{"compound": "cubic PbTiO3", "space_group": "Pm-3m", "method": "r²SCAN", "theoretical lowest direct bandgap [eV]": 1.945}
{"compound": "B1 sodium fluoride", "system": "[110] axis strained uniaxially by +1%", "method": "r²SCAN", "theoretical lowest direct bandgap [eV]": 6.923, "experimental value": "unstrained NaF (NaCl structure, Fm-3m): band gap 11.6 eV"}
{"compound": "MoSTe", "space_group": "Cm", "method": "PBE+D3(BJ)", "theoretical lowest direct bandgap [eV]": 1.007}
{"compound": "Ta2O5 (tantala)", "space_group": "I4/mmm", "method": "HSE06@PBE", "theoretical lowest direct bandgap [eV]": 3.475, "experimental value": "Ta2O5 (Amm2): band gap 4.0 eV (powder, diffuse reflectance)"}
{"compound": "LiBaBi", "space_group": "P-62m", "system": "[0001] axis strained uniaxially by +1%", "method": "PBE+D3", "theoretical lowest direct bandgap [eV]": 0.497}
{"compound": "Sr2SnO4 (strontium orthostannate)", "space_group": "I4/mmm", "system": "lattice fixed to that of Sr2TiO4", "method": "r2SCANh", "theoretical lowest direct bandgap [eV]": 5.768, "experimental value": "unstrained Sr2SnO4 (Cmce): optical gap 4.6 eV (roughly, at an unstated temperature, by optical absorption)"}
{"compound": "TaVSe5", "space_group": "Pm", "method": "PBE", "theoretical lowest direct bandgap [eV]": 0.597}
{"compound": "Ga2SbAs", "space_group": "P-4m2", "system": "under +1.12% shear between [100] and [001]", "method": "PBEsol", "remark": "doubtful: the gap is so narrow that the bands may be crossed or inverted", "theoretical lowest direct bandgap [eV]": 0.147, "experimental value": "unstrained GaAs0.5Sb0.5 (alloy, F-43m): band gap 0.81 eV"}
{"compound": "Ga2B2N3P", "space_group": "Pmm2", "system": "at 2 gigapascals", "method": "r²SCAN", "theoretical lowest direct bandgap [eV]": 2.182}
{"compound": "WMo3S4Te4", "space_group": "Pm", "system": "biaxially strained by +3% in the (001) plane", "method": "GW (G₀W₀@PBEsol)", "theoretical lowest direct bandgap [eV]": 1.321}
{"compound": "GeSiN2O", "space_group": "Cm", "system": "biaxially strained by -0.5% in the (001) plane", "method": "HSE03", "theoretical lowest direct bandgap [eV]": 5.125}
{"compound": "zincblende indium(III) phosphide", "method": "PBEsol", "theoretical lowest direct bandgap [eV]": 0.377, "experimental value": "band gap 1.3 eV (300 K)"}